First-principles data

r²SCAN run on tetragonal HfZr3Sn2 (P-4m2, #115) finished: shear modulus = 37.9 GPa, Young's modulus = 102 GPa, Poisson ratio = 0.34, density = 8.34 g/cm³, hydrostatic bulk modulus = 106 GPa, universal anisotropy index = 2.8
r²SCAN run on orthorhombic ScZr5Ru6 (Cmmm, #65) finished: nearest neighbours (Zr–Ru) = 2.80 Å, nearest neighbours (Sc–Ru) = 2.82 Å
r2SCAN+rVV10 run on Cs2PaBr6 (Fm-3m) finished: nearest neighbours (Pa–Br) = 2.79 Å, nearest neighbours (Cs–Br) = 3.90 Å
r²SCAN run on hexagonal Y2Co2Te (P6_3/mmc, #194) finished: electrons per atom (filled shells, Y 4d) = 2.1, band centre from the Fermi level (filled shells, Y 4d) = -2.58 eV, electrons per atom (filled shells, Co 3d) = 7.8, band centre from the Fermi level (filled shells, Co 3d) = -2.47 eV, electrons per atom (filled shells, Te 5s) = 1.7, band centre from the Fermi level (filled shells, Te 5s) = -11.76 eV
r²SCAN run on tetragonal Hf2VPt9 (P4/mmm, #123) finished: formation energy = -0.93 eV per atom
r2SCAN+rVV10 shifted to the HSE06 gap run on monoclinic Tl2HgPuS4 (P2/m, #10) finished: theoretical onset above band gap = 0.15 eV, onset of direct absorption at 10 per μm = 1.59 eV, direct absorption at 589 nm = 10 per μm, efficiency of an ideal solar cell 0.5 μm thick by direct absorption = 22.8 %
r²SCAN run on Ta4Ga2N (Pbam) finished: mean Bader basin volume (Ta) = 16.0 Å³, mean Bader basin volume (Ga) = 17.1 Å³, mean Bader basin volume (N) = 9.9 Å³
r2SCAN+rVV10 run on rhombohedral SrCaRhGa (R3m, #160) finished: field gradient's asymmetry (Rh) = 0.00, field gradient Vzz (Ga) = 10.8 ×10²¹ V/m², field gradient's asymmetry (Ga) = 0.00, quadrupole coupling size (Ga) = 44.6 MHz, highest NQR line (Ga) = 22.3 MHz
r²SCAN run on cubic NiZnSb (F-43m, #216) finished: states at Fermi level with spin-orbit coupling = 0.37 per eV per atom
r2SCAN+U run on hexagonal Li8CoO6 (P6_3cm, #185) finished: site moments (Co) = 2.99 μB
r²SCAN run on tetragonal Cu2AuGeS4 (I-42m, #121) finished: interband ε2 (0.5 eV) = 18, interband ε2 (0.75 eV) = 7.6, interband ε2 (1 eV) = 4.4, interband ε2 (1.25 eV) = 2.3, interband ε2 (1.5 eV) = 1.2, interband ε2 (2 eV) = 1.4
r²SCAN run on tetragonal SrMg2ZnGa (I4mm, #107) finished: mean Bader basin volume (Sr) = 21.2 Å³, mean Bader basin volume (Mg) = 9.8 Å³, mean Bader basin volume (Zn) = 38.0 Å³, mean Bader basin volume (Ga) = 41.5 Å³
r²SCAN run on orthorhombic Ca4Ag3Al (Pmm2, #25) finished: interband ε2 (0.5 eV) = 88, interband ε2 (0.75 eV) = 45, interband ε2 (1 eV) = 25, interband ε2 (1.25 eV) = 17, interband ε2 (1.5 eV) = 17, interband ε2 (2 eV) = 9.1
r2SCAN+rVV10 run on orthorhombic Y3Te4 (Pbam, #55) finished: interband ε2 (3 eV) = 8.8, interband ε2 (5 eV) = 7.3
r²SCAN run on Ti8GeSi7 (P-1) finished: electrons per atom (filled shells, Ti 3d) = 3.1, band centre from the Fermi level (filled shells, Ti 3d) = -1.99 eV, electrons per atom (filled shells, Ge 4s) = 1.3, band centre from the Fermi level (filled shells, Ge 4s) = -9.76 eV, electrons per atom (filled shells, Ge 4p) = 3.0, band centre from the Fermi level (filled shells, Ge 4p) = -4.02 eV
r2SCAN+U+rVV10 run on NaBaMnCl6 (C2) finished: hole mass (at 10° from [10−1]) = 4.5 m_e, hole mass (along b) = 13 m_e, hole mass (at 6° from [101]) = 24 m_e
r2SCAN+rVV10 run on monoclinic RbNaAsS3 (C2/m, #12) finished: electron density of states mass = 0.92 m_e, effective density of conduction states at 300 K = 2.2e+19 per cm³, distance to the next conduction band = 1.40 eV, hole mass = 2.2 m_e, hole density of states mass = 6.8 m_e, effective density of valence states at 300 K = 4.5e+20 per cm³
r2SCAN shifted to the HSE06 gap + SOC run on cubic Mg6Bi2AsN (Fm-3m, #225) finished: refractive index at long wavelengths = 4.09, electronic permittivity = 16.7, refractive index at 589 nm = 4.60, onset of direct absorption at 1 per μm = 0.56 eV, theoretical onset above band gap = 0.18 eV, onset of direct absorption at 10 per μm = 1.61 eV
r²SCAN run on tetragonal ZrVAs (I4/mmm, #139) finished: mean interband ε2 from 800 to 2500 nm = 30
r²SCAN run on monoclinic Hf2ZrNi3PdAs4 (Pm, #6) finished: formation energy = -0.82 eV per atom
r2SCAN+rVV10 run on TmSb (Pm-3m) finished: reflectance (450 nm) = 42 %, reflectance (550 nm) = 35 %, reflectance (633 nm) = 25 %, reflectance (650 nm) = 26 %
r²SCAN run on orthorhombic Hf2CuZn (Amm2, #38) finished: nearest neighbours (Cu–Zn) = 2.51 Å, nearest neighbours (Hf–Cu) = 2.78 Å, nearest neighbours (Hf–Zn) = 2.78 Å
HSE run on rhombohedral InNbO3 (R-3, #148) finished: theoretical band gap = 1.54 eV
r2SCAN+rVV10 run on C3H5N5O6 (P-1) finished: volume = 9.4 Å³ per atom; vs experimental value: volume = 9.84 Å³/atom (173 K, diffraction)